First-principles data

Compound & Symmetry & Case & Functional & Remark & Result & observed \\
\hline
Gd$_{2}$NiGa$_{10}$ & I4/mmm, #139 & - & PBE+U & - & ΔH$_{f}$ -0.38 eV atom⁻¹ & - \\
ScZnInO4 & R3m & - & r2SCAN+rVV10 & - & calculated bandgap energy 1.86 eV & - \\
In$_{2}$SbI & P6$_{3}$mc, #186 & (0001) plane strained biaxially by +2% & HSE06 & - & calculated minimum vertical band gap 1.207 eV & - \\
W$_{2}$NbAl$_{9}$ & P$\bar{1}$, #2 & - & PBEsol & doubtful: it includes the strain energy of another functional's geometry & ΔH$_{f}$ -0.22 eV atom⁻¹ & - \\
RuCoNi$_{2}$Si$_{8}$ & P2/m, #10 & biaxially strained by -4.5% in the (001) plane, cell otherwise fixed & PBE & - & average nearest-neighbour interatomic distance 2.270 Å; shortest Si–X distance (X in the first shell) 2.233 Å; longest Si bond length in the first coordination shell 2.948 Å & - \\
Y$_{2}$GeSiO$_{7}$ & Cm, #8 & +3% axial strain along [001] at fixed cross-section & LDA & - & effective mass of electrons 0.47 m_e & - \\
wurtzite InN & P63mc & - & r²SCAN & without LO-TO splitting & highest phonon wavenumber at q = 0 (without LO–TO splitting) 571 1/cm & InN (F-43m): highest zone-centre phonon 457 cm⁻¹ (film, Raman scattering) \\
ScTaO4 & P-4m2 & - & r2SCAN+D3(BJ) & - & calculated bandgap energy 3.07 eV & - \\
NbMoSe$_{3}$Te & P3m1, #156 & biaxially strained by +1.6% in the (0001) plane, cell otherwise fixed & LDA & - & electronic density of states near the Fermi level (within about 0.2 eV) 0.594 states/eV per atom; E(ε) − E(0) 6.200 meV per atom; mean biaxial stress (tension positive) 2.933 GPa & - \\
Mg$_{3}$NAs & Pnma, #62 & - & PW91 & doubtful: differences from other cells or methods may come from unequal k-meshes, smearings or other settings & effective mass of electrons 0.11 m_e & - \\
PbFCl-type zirconium oxysulfide & - & (001) plane strained biaxially by -0.75% & PBE & - & volume 13.8 Å3/atom & unstrained ZrOS (P213): volume 15.40 Å³/atom (diffraction) \\
WMo$_{6}$CrN$_{8}$ & Pm, #6 & (001) plane strained biaxially by +2% & LDA & - & lattice parameter a 4.945 Å; unit-cell parameter b 2.855 Å; c-axis lattice parameter 11.05 Å; ρ$_{calc}$ 9.829 g/cm³; average nearest-neighbour interatomic distance 2.120 Å; shortest N–X distance (X in the first shell) 2.064 Å & - \\